Simulation summary

Within r2SCAN+SOC, Na2MgHg in P63/mmc is found to have a volume of 26.0 Å³ per atom. Co2Pd in Immm, #71 (under biaxial strain of -1.5% in the (001) plane) was studied in MEAM (force field), where its volume equals 12.3 Å³ per atom. hafnium silicate in P2, #3 was studied in PET-OMAD-S (machine-learned potential), where its volume equals 18.5 Å³ per atom. Measurements on HfSiO4 (I41/amd) find a volume of 10.73 Å³/atom (diffraction). Within SevenNet-0 (machine-learned potential), sodium niobate in R3m, #160 (under biaxial strain of +1.5% in the (0001) plane) is found to have a volume of 13.3 Å³ per atom. In experiments on unstrained NaNbO3 (Pbcm), the volume is 11.92 Å³/atom (diffraction). Within PET-OMAD-S+D3(BJ) (machine-learned potential), Cu4TiS4 in I-42m (-4.5% biaxial strain in the (001) plane) is found to have a volume of 15.4 Å³ per atom. Within r2SCAN+rVV10, HfSn2S3Se3 in Cm, #8 is found to have a volume of 24.6 Å³ per atom. Within PET-OMAD-S (machine-learned potential), CsSr2AsI2 in P-6m2, #187 is found to have a volume of 39.3 Å³ per atom. WMoS4 in Pmma (at 4 GPa) was studied in MACE-MPA-0+D3(BJ) (machine-learned potential), where its volume equals 16.9 Å³ per atom.